[LDA] In₂CdGeSb₄ (I4̄2m): E_form = -0.02 eV atom⁻¹
[r2SCAN] HfZr3C (Pm-3m): E_form = -0.31 eV atom⁻¹
[r2SCAN+D3(BJ)] Ga₄In₂TeS₃Se₂ (Cm): E_form = -0.64 eV atom⁻¹
[PET-OMat-S (machine-learned potential)] Zn₃Cd₂S₃Te₂ (Cm): E_form = -0.59 eV atom⁻¹
[r2SCAN+SOC] hexagonal MgB₂: E_form = -0.18 eV atom⁻¹; vs experimental value: formation enthalpy -51.5 kJ/mol (calorimetry)
[SCAN+rVV10] SnHgPb₂S₄ (Pmm2) (remark: doubtful: it includes the strain energy of another functional's geometry): E_form = -0.41 eV atom⁻¹
[optB88-vdW] Au4Al3 (I4/mmm): E_form = -0.37 eV atom⁻¹
[N12] Zn₃Au₄Ti (P4/mmm): E_form = -0.25 eV atom⁻¹
[r2SCAN] Ga₅InP₄As₂ (P3m1): E_form = -0.45 eV atom⁻¹
[PBEsol] SnAl₂Te (I4̄2d): E_form = -0.06 eV atom⁻¹
[PBEsol] AgHBrI (Pm): E_form = -0.25 eV atom⁻¹
[SevenNet-l3i5 (machine-learned potential)] AgCs₂PBr₆ (Fm3̄m): E_form = -1.01 eV atom⁻¹
[MACE-MPA-0 (machine-learned potential)] MgIn2SeSTe2 (P1): E_form = -0.63 eV atom⁻¹
[PBEsol] RbLi2Sb (R-3m): E_form = -0.56 eV atom⁻¹
[HSE06] SnCuZr₂ (P4/mmm): E_form = -0.33 eV atom⁻¹
[WC] SrS₂ (Immm): E_form = -1.54 eV atom⁻¹